{"compound": "Zn2InSb2", "space_group": "I4/mmm", "method": "MACE-MPA-0 (machine-learned potential)", "remark": "without LO-TO splitting", "highest zone-center phonon [cm-1]": 150}
{"compound": "BaBiSeS", "space_group": "R3m, No. 160", "method": "HSE06", "remark": "doubtful: it includes the strain energy of another functional's geometry", "formation energy [eV/atom]": -1.06}
{"compound": "TiCo2Si6", "space_group": "P-3m1", "system": "-2% biaxial strain in the (11-20) plane", "method": "r²SCAN", "volume [Å³/atom]": 13.5}
{"compound": "C₂H₆Cd", "space_group": "P2₁/c, No. 14", "system": "[010]–[100] shear strain: +2.25%", "method": "sX-LDA", "theoretical smallest direct gap [eV]": 4.305}
{"compound": "CuWS₄", "space_group": "P2/c, No. 13", "method": "HSE06", "density of states within about 0.4 eV of the Fermi level [states/eV per atom]": 0.378}
{"compound": "PbSnTeSe", "space_group": "Pmm2, No. 25", "system": "uniaxially strained by -1.5% along [100]", "method": "PET-OMAD-S (machine-learned potential)", "energy relative to the unstrained cell [meV/atom]": 0.721, "uniaxial stress, positive in tension [GPa]": -0.530}
{"compound": "Pd₂AgSn", "space_group": "P4/mmm, No. 123", "system": "constrained to the Pd₂CuSn lattice", "method": "GGA-PBEsol", "elastic constant C13 [GPa]": 209.0, "elastic constant C33 [GPa]": 284.7, "elastic constant C44 [GPa]": 89.97, "Poisson's ratio (Hill average)": 0.372, "longitudinal speed of sound in a polycrystal [km/s]": 5.141, "transverse speed of sound in a polycrystal [km/s]": 2.323}
{"compound": "molybdenum trioxide-II", "method": "M06", "theoretical smallest direct gap [eV]": 5.041, "median energy of the optical transitions [eV]": 8.193, "observed": "MoO3 (orthorhombic alpha-MoO3, Pnma): smallest direct gap = 3.2 eV (nanostructure, diffuse reflectance spectroscopy)"}